Calculated properties

GFN1-xTB (tight binding) run on Ga6Al2NP7 in No. 6 finished: compression modulus = 70 GPa
SevenNet-0 (machine-learned potential) run on fluorite-type nickel disilicide, at 3 GPa finished: V/N = 13.1 Å³ per atom [expt.: NiSi2 (Fm-3m) at ambient pressure: volume = 13.17 Å³/atom (diffraction)]
HSE06@PBE run on arsenic(III) chloride in No. 19, -3% uniaxial strain along [001] finished: theoretical minimum vertical band gap = 5.281 eV
PBE+U run on EuCu3Si7 in No. 167 finished: a-axis lattice constant = 7.860 Å, cell parameter along the c axis = 19.48 Å
LDA (VWN) run on tetrataenite (NiFe), +0.5% uniaxial strain along [100] finished: density of states within about 0.2 eV of the Fermi energy = 0.704 states/eV per atom, ⟨v_F⟩ = 4.199 10⁵ m/s, spin polarization near E_F = -21.89 %, highest spin moment of any atom = 2.468 μB [expt.: unstrained NiFe (alloy, Fm-3m): ordered moment = 2.6 μB (for Fe, neutron diffuse scattering)]
r2SCAN run on H2HgSnO4 in Pmc21, +2% biaxial strain in the (001) plane, other dimensions held finished: theoretical minimum vertical band gap = 0.579 eV
PBE+D3(BJ) run on Sn2GeSiO8 in No. 82 finished: effective mass of electrons = 0.20 m0
LDA run on Li2TaNbO6 in No. 148, -2.4% uniaxial strain along [0001] (remark: doubtful) finished: hole effective mass (harmonic mean over directions) = 1.608 m0